Crystal  Space group  observed  Method  Result
Ti2CBi  P63/mmc  -  DFT-r2SCAN  net magnetic moment μ 0.00 μB/atom
MnRuF6  P-1  -  DFT-r2SCAN  net magnetic moment μ 0.38 μB/atom
2H-WSeS  -  WSeS (alloy, P63/mmc): optical gap = 1.77 eV (1 layer, micro-photoluminescence peak)  DFT-HSE06  computed smallest direct band-gap energy E_g,dir 2.09 eV
orthorhombic lithium mercury oxide (Li2HgO2)  Amm2, orthorhombic  -  DFT-r2SCAN  V/N 13.2 Å^3/atom
hexagonal zirconium manganese gallium germanide (ZrMn6Ga2Ge4)  P6/mmm, hexagonal  -  DFT-r2SCAN  enthalpy of formation -0.25 eV/atom
B2 RhBe  -  -  DFT-PBE  incompressibility 212 GPa
monoclinic hafnium tantalum oxide (Hf4Ta2O13)  C2, monoclinic  -  DFT-HSE06  enthalpy of formation -3.36 eV/atom
cubic intermetallic CeMgNi4  F-43m, cubic  -  DFT-r2SCAN  V/N 14.1 Å^3/atom
hexagonal palladium platinum silicide (PdPtSi)  P-62m, hexagonal  -  DFT-PBE  G-modulus 49.7 GPa; Young modulus 137 GPa
tetragonal CsBe4SbAs2  P4/mmm, tetragonal  -  DFT-HSE06  computed bandgap 0.54 eV
SrPt2  Fd-3m  -  DFT-PBE  enthalpy of formation -0.85 eV/atom
rhombohedral lithium beryllium fluoride (LiBe3F7)  R3, rhombohedral  -  DFT-PBE  enthalpy of formation -3.10 eV/atom